Computed values

r2SCAN meta-GGA run on Mg2SiSe4 (Fd-3m, no. 227), 1.5 GPa finished: lattice parameter a = 10.67 Å, crystal density = 4.290 g/cm^3, mean nearest-neighbour (NN) spacing = 2.407 Å, mean bond length between the Si site and its 4 nearest neighbours = 2.300 Å
HSE06 hybrid DFT run on VP2 (C2/m), -1.6% uniaxial strain along [001] finished: mean density of states in a window of roughly ±0.2 eV centred on E_F = 0.056 states/eV per atom, E_strain = 3.950 meV per atom, uniaxial stress σ (positive in tension) = -6.015 GPa
PET-OMat-S (machine-learned potential) run on AgInSeTe (R-3m, no. 166) finished: E_form = -0.25 eV per atom
rev-vdW-DF2 run on ZrHfSe3Te (P3m1, no. 156) (remark: without LO-TO splitting) finished: highest-frequency Γ mode without LO–TO splitting = 248 cm-1
DD-r2SCANH run on AlHgTeBr (P3m1, no. 156) finished: computed E_g = 3.31 eV
PBEsol+D3(BJ) run on Zn4S2SeTe (P-4m2) finished: computed E_g = 0.99 eV
PET-OMat-S (machine-learned potential) run on B20 RuGe (P213, no. 198) finished: V/N = 14.6 Å³ per atom
DD-PBE0 run on AgKF2 (P63/mmc, no. 194), (11-20) biaxial strain, ε = -3% finished: computed smallest direct gap = 6.296 eV
r2SCAN+SOC run on V5Si (Cmmm, no. 65) finished: E_form = -0.28 eV per atom
N12 run on GaHgPdBa (R3m, no. 160) finished: E_form = -0.44 eV per atom
HSE06+D3(BJ) run on TiZrHfS6 (P312, no. 149) finished: lowest zone-center optical phonon frequency (negative if imaginary) = 60.82 cm-1
r2SCAN+D3(BJ) run on Al3GaSc4N8 (R3m, no. 160), using the Sc4InAl3N8 cell parameters finished: computed E_g = 0.67 eV
DD-r2SCANH run on Zn2SiO4 (I-42d, no. 122), 6 GPa finished: computed E_g = 6.67 eV [measured: Zn2SiO4 (willemite, R-3) at ambient pressure: band gap = 5.4 eV]
r2SCAN+D3(BJ) run on In2LiNaO4 (I-4, no. 82) finished: direction-averaged hole mass m_h (harmonic mean) = 1.104 mₑ, highest Gamma-point phonon wavenumber of the calculated cell = 620.0 cm-1
SevenNet-l3i5+D3(BJ) (machine-learned potential) run on Zr2CaTeO8 (Cmmm, no. 65) (remark: without LO-TO splitting) finished: highest-frequency Γ mode without LO–TO splitting = 778 cm-1
SevenNet-0 (machine-learned potential) run on InIrHfMg (F-43m, no. 216) finished: V/N = 18.8 Å³ per atom
optB88-vdW run on TiLi2O3 (Imm2, no. 44) finished: V/N = 8.8 Å³ per atom [measured: TiLi2O3 (C2/c): volume = 8.86 Å³/atom (diffraction)]
r2SCAN meta-GGA run on Nb2Ta3MoC3 (P3m1, no. 156) (remark: doubtful) finished: mean density of states in a window of roughly ±0.2 eV centred on E_F = 0.324 states/eV per atom
GFN1-xTB (tight binding) run on Al4NAs3 (Amm2) (remark: doubtful: it relaxed to a cell whose proportions differ from the given one's by over 8%) finished: V/N = 18.3 Å³ per atom
DFT (PBEsol) run on SnCoIn2 (P63/mmc, no. 194) (remark: without LO-TO splitting) finished: highest-frequency Γ mode without LO–TO splitting = 149 cm-1
PET-OMAD-S (machine-learned potential) run on GaInSe2 (P21/m, no. 11) finished: highest Gamma-point phonon wavenumber of the calculated cell = 293.1 cm-1
PET-MAD-S 1.6 (machine-learned potential) run on TiZr2Al (P4/mmm, no. 123) finished: G_H = 30.73 GPa, E_Hill = 83.03 GPa, second-order elastic constant C11 = 140.1 GPa, second-order elastic constant C12 = 48.81 GPa, second-order elastic constant C13 = 87.08 GPa, second-order elastic constant C33 = 110.5 GPa
DFT (PBEsol) run on CoAu5 (Cmmm) (remark: not the ground state) finished: V/N = 16.1 Å³ per atom
DFT (PBEsol) run on chalcopyrite ZnSiP2, under uniaxial strain of -1% in the [110] direction (remark: doubtful) finished: static dielectric constant ε_0 = 12.5 [measured: unstrained ZnSiP2 (I-42d): static permittivity = 11.52 (average over crystal directions)]